DFT results

Crystal & Space group & Case & Method & Work function [eV] & experiment \\
\hline
ZrRhSi & Pnma & (112) surface & DFT (r2SCAN) & 4.19 & - \\
τ-MnAl & P4/mmm & (201) surface & DFT (r2SCAN) & 4.33 & - \\
Ta$_3$Pd & Pm$\bar{3}$n & (111) facet & DFT (r2SCAN) & 3.90 & - \\
Ta$_2$Se$_2$S & P2$_1$/m & (10$\bar{1}$) facet & DFT (r2SCAN) & 4.53 & - \\
Zr3Pd4 & R-3 & (4-3-11) surface & DFT (r2SCAN) & 3.86 & - \\
ordered Cu$_2$Te$_{2.5}$Se$_{0.5}$ & Pmmn & (021) facet & DFT (r2SCAN) & 4.82 & - \\
ZrRh$_3$B & Pm$\bar{3}$m & (110) facet & DFT (r2SCAN) & 4.02 & - \\
VCuAl$_2$ & P4/mmm & (221) facet & r²SCAN+rVV10 & 4.23 & - \\
Sc6GaTe3S2 & C2/m & (10-1) surface & r²SCAN+rVV10 & 3.51 & - \\
Mg3Pd3Au2 & Pbam & (010) surface & DFT (r2SCAN) & 4.40 & - \\
Fe$_5$Si & P$\bar{3}$m1 & (01$\bar{1}$1) facet & DFT (r2SCAN) & 4.00 & - \\
TaNi$_3$Pt$_4$ & I4/mmm & (112) facet & DFT (r2SCAN) & 4.87 & - \\
VCu$_2$ & I4/mmm & (103) facet & DFT (r2SCAN) & 4.48 & - \\
Ra4CoO6 & R-3c & (12-32) surface, no spin & r²SCAN+rVV10 & 2.45 & - \\
Nb$_3$Cu$_2$ & I4/mmm & (105) facet & DFT (r2SCAN) & 4.38 & - \\
Y2NiAl4Ge2 & I4/mmm & (116) surface, no spin & DFT (r2SCAN) & 3.92 & - \\
BaMg$_2$Au$_3$ & Cmcm & (130) facet & DFT (r2SCAN) & 3.22 & - \\
MgWRu$_2$ & Fm$\bar{3}$m & (221) facet & DFT (r2SCAN) & 4.10 & - \\
PdInSb & F$\bar{4}$3m & (100) facet & DFT (r2SCAN) & 4.50 & - \\
Hf4N5 & I4/m & (100) surface & DFT (LDA) & 2.75 & - \\
MnVTe$_3$ & R$\bar{3}$ & (11$\bar{2}$3) facet & r²SCAN+rVV10 & 5.11 & - \\
NiPdAl$_2$ & P4/mmm & (103) facet, NM calculation & DFT (r2SCAN) & 4.52 & - \\
1T-iridium ditelluride & - & (0001) facet & rev-vdW-DF2 & 5.10 & IrTe2 (P-3m1): work function 5.3 eV (single crystal, (001) face, 298 K, photoemission secondary-electron edge) \\
Zr$_2$Co$_3$Ni$_4$ & Fmmm & (001) facet & DFT (r2SCAN) & 4.57 & - \\